Computed values

According to r2SCAN, BaI6Ru [P-1, no. 2] has a volume of 45 Å³ per atom. At the r2SCAN+rVV10 level, As3KMn4 [P4/mmm, no. 123] shows a volume of 24 Å³ per atom. According to r2SCAN, O2PbZr2 [I4/mmm, no. 139] has a volume of 16 Å³ per atom. At the r2SCAN level, Cu4Si3 [Amm2, no. 38] shows a volume of 14 Å³ per atom. At the r2SCAN+U level, FeLi2O3 [Cmc21, no. 36] shows a volume of 11 Å³ per atom. At the r2SCAN+rVV10 level, GeMgP4Sc2 [Pm, no. 6] shows a volume of 20 Å³ per atom. At the r2SCAN+rVV10 level, AgBi2NiZn [Cm, no. 8] shows a volume of 21 Å³ per atom. According to r2SCAN+U, Cu3Co9O16 [P-4m2] has a volume of 9 Å³ per atom. At the r2SCAN level, C3Cr4Nb2 [P-3m1, no. 164] shows a volume of 12 Å³ per atom. At the r2SCAN level, GeMoO5 [Ima2, no. 46] shows a volume of 14 Å³ per atom. According to r2SCAN+rVV10, BaZrSe3 [Cmc21] has a volume of 28 Å³ per atom. According to r2SCAN, SrNb2O5 [P4/mmm] has a volume of 14 Å³ per atom. At the r2SCAN level, Co4Ge3Mg3 [Cm, no. 8] shows a volume of 14 Å³ per atom. According to r2SCAN, BiLa3O6 [Cmc21, no. 36] has a volume of 17 Å³ per atom. At the r2SCAN+U level, Ca3Co2O5 [P-3m1, no. 164] shows a volume of 12 Å³ per atom. At the r2SCAN level, K2S4TaTi [P63/mmc, no. 194] shows a volume of 20 Å³ per atom. According to r2SCAN, PV3 [P42/n, no. 86] (without spin polarization) has a volume of 13 Å³ per atom. According to r2SCAN, Ga2Sn3Sr [Pmn21, no. 31] has a volume of 28 Å³ per atom. At the PBEsol level, FeMn [Pnma, no. 62] shows a volume of 10 Å³ per atom. According to r2SCAN+rVV10, Ta2Se5 [P21/m] has a volume of 22 Å³ per atom. According to r2SCAN, VPd2 [Pnma] has a volume of 15 Å³ per atom. Experimentally, VPd2 (Immm) has a volume of 14.18 Å³/atom (diffraction). According to r2SCAN+rVV10, Al4Fe2NiPd [R-3m, no. 166] has a volume of 12 Å³ per atom. According to PBEsol, GaMnMo2 [Fm-3m, no. 225] has a volume of 14 Å³ per atom. At the LAK level, KPRb2 [F-43m, no. 216] shows a volume of 33 Å³ per atom. At the r2SCAN level, H6SrTi2 [R-3m, no. 166] shows a volume of 10 Å³ per atom. According to r2SCAN+rVV10, AuMoTe4 [P21] (no spin) has a volume of 28 Å³ per atom. At the r2SCAN level, Fe9Ga4Sc2Si2 [R-3m, no. 166] shows a volume of 13 Å³ per atom. At the r2SCAN level, H8Mn8SnTi11 [C2/m, no. 12] shows a volume of 12 Å³ per atom. According to r2SCAN+rVV10, CaMg2Se3 [I4/mmm] has a volume of 22 Å³ per atom. According to r2SCAN+U, CuMnO3 [Imm2, no. 44] has a volume of 9 Å³ per atom. According to SCAN, MoN3Na3 [C2/m, no. 12] has a volume of 15 Å³ per atom. According to r2SCAN+rVV10, CdIn2Sb4Sn [Pmn21, no. 31] has a volume of 35 Å³ per atom.